First-principles data

* CsErZnSe3 in Cmcm, on the r2SCAN+rVV10 structure: r2SCANh (remark: 4f levels left out) calculated lowest direct bandgap 3.24 eV; vs expt.: optical gap = 2.56 eV (for the face normal to the 10.9 Å axis, at an unstated temperature, by optical absorption, on a single crystal)
* calcite-type nickelous carbonate: BLYP lattice parameter a 4.682 angstrom, c lattice constant 15.136 angstrom; vs expt.: a = 4.598, c = 14.723 Å (calcite type, 299 K, X-ray diffraction)
* caesium bismuth bromide perovskite: HSE06 calculated lowest direct bandgap 3.32 eV; vs expt.: optical gap = 2.58 eV (layered vacancy-ordered triple perovskite, powder, 300 K, diffuse reflectance)
* Heusler Ni2VGa: LDA formation energy per atom -0.33 eV atom⁻¹
* CsTi3Bi5 in P6/mmm: LDA c33 26.5 GPa, c44 12.7 GPa, c66 26.6 GPa
* SrSeO4 (strontium selenate) in P2_1/c, #14: vdW-DF2 lattice parameter a 7.058 angstrom, cell length b 7.519 angstrom, c lattice constant 8.862 angstrom, angle between the a and c axes 127.07 deg; vs expt.: b = 7.34 Å (single crystal, single-crystal X-ray diffraction, on the paper's own axes)
* rock-salt thorium nitride in Fm-3m, #225: PBEsol average volume per atom 16.8 Å³/atom; vs expt.: volume = 17.01 Å³/atom (diffraction)
* rock-salt potassium bromide in Fm-3m, #225: BEEF-vdW lattice parameter a 6.766 angstrom; vs expt.: a = 6.6 Å (NaCl type, 298 K)
* BaTi4O9 (BT4) in Pmmn, #59: r2SCAN+D4 static dielectric constant κ 44.6; vs expt.: static permittivity = 40 (ceramic, 298 K)
* SrFe2As2 (strontium iron arsenide) in I4/mmm, #139: r2SCAN+D3 (remark: in its own antiferromagnetic order) net spin moment 0.00 μB/atom
* BaMgF4 (barium magnesium tetrafluoride) in Cmc2_1, #36: PBEsol average volume per atom 14.5 Å³/atom; vs expt.: volume = 14.47 Å³/atom (150 K, diffraction)
* Ba3Ta2Se9 in P2_1/c, #14, r2SCAN+rVV10 optimized structure: HSE06 calculated energy gap 1.92 eV; vs expt.: band gap = 1.6 eV (monoclinic Ba3TM2Se9 type, powder, 298 K, UV-vis diffuse reflectance)
* rock-salt YS in Fm-3m: r2SCAN+D4 B_0 103 GPa; vs expt.: bulk modulus = 96.95 GPa
* antifluorite dimagnesium germanide in Fm-3m, #225: BEEF-vdW longitudinal acoustic velocity (v_L) 5.95 km s⁻¹, speed of sound (shear) 3.77 km s⁻¹, Debye temperature (Θ_D) 439 K; vs expt.: Debye temperature = 488 K
* Cs2PdSe8 in I4_1/acd, #142, r2SCAN+rVV10 optimized structure: G0W0 from HSE06 calculated lowest direct bandgap 2.56 eV
* zircon-type scandium(III) phosphate in I4_1/amd, #141: RPBE (remark: the highest polar mode's) zone-centre transverse optical phonon frequency 1005 cm⁻¹
* A15 triniobium germanide: rVV10 average volume per atom 17.6 Å³/atom; vs expt.: volume = 17.25 Å³/atom (diffraction)
* full-Heusler Co2VGa: r2SCAN formation energy per atom -0.32 eV atom⁻¹; vs expt.: formation enthalpy = -113 kJ/mol (at 298 K, by direct synthesis calorimetry)
* zincochromite (zinc chromite): revTPSS (remark: in its own antiferromagnetic order) net spin moment 0.00 μB/atom
* TiMn2 Laves phase: rev-vdW-DF2 formation energy per atom -0.32 eV atom⁻¹; vs expt.: formation enthalpy = -87 kJ/mol, or -0.3 eV per atom (give or take 0.023, at 298 K, by drop calorimetry)
* Ti5Ge3 in P6_3/mcm, #193: PBE lattice parameter a 7.585 angstrom, c lattice constant 5.215 angstrom; vs expt.: a = 7.552, c = 5.234 Å (Mn5Si3 type (D8_8), X-ray diffraction)
* Na2Be4(B2O5)(BO3)2 in P1: r2SCAN+D3 lattice parameter a 8.817 angstrom, cell length b 12.634 angstrom, c lattice constant 15.184 angstrom, interaxial angle alpha 90.00 deg, angle between the a and c axes 89.99 deg, angle between the a and b axes 69.48 deg
* O'3-NaNiO2 in C2/m: PBE average volume per atom 10.2 Å³/atom; vs expt.: volume = 9.98 Å³/atom (diffraction)
* beta-magnesium molybdate in C2/m, #12: r2SCAN+rVV10 average volume per atom 13.2 Å³/atom; vs expt.: volume = 13.23 Å³/atom (293 K, diffraction)
* cubic Laves phase cerium dialuminide: r2SCAN0 (remark: in its own antiferromagnetic order) net spin moment 0.00 μB/atom
* rock-salt uranium(II) oxide: LDA net spin moment 0.85 μB/atom
* CeS (cerium monosulfide) in Fm-3m, #225: r2SCAN isotropic shear modulus 44.9 GPa, aggregate Young's modulus 112 GPa, isotropic Poisson's ratio 0.251, c11 196 GPa, c12 14.6 GPa, c13 14.6 GPa
* pyrochlore La2Hf2O7 in Fd-3m: revTPSS lattice parameter a 10.774 angstrom; vs expt.: a = 10.792 Å (polycrystal, 295 K, synchrotron X-ray diffraction)
* rhombohedral elemental bismuth: MS2 lattice parameter a 4.530 angstrom, c lattice constant 11.490 angstrom; vs expt.: a = 4.537, c = 11.837 Å (A7, 293 K)
* alpha-silver gallate in R-3m, #166: r2SCAN+D4 lattice parameter a 2.972 angstrom, c lattice constant 18.586 angstrom; vs expt.: a = 2.991, c = 18.555 Å (3-layer polytype, powder XRD)
* Mn2Mo3O8 in P63mc: r2SCAN spin magnetic moment of Mn 4.07 μB, spin magnetic moment of Mo 0.01 μB; vs expt.: ordered moment = 4.3 μB (for Mn, 4.2 K, neutron powder diffraction)
* L12 trinickel silicide: r2SCAN c44 152 GPa, c66 152 GPa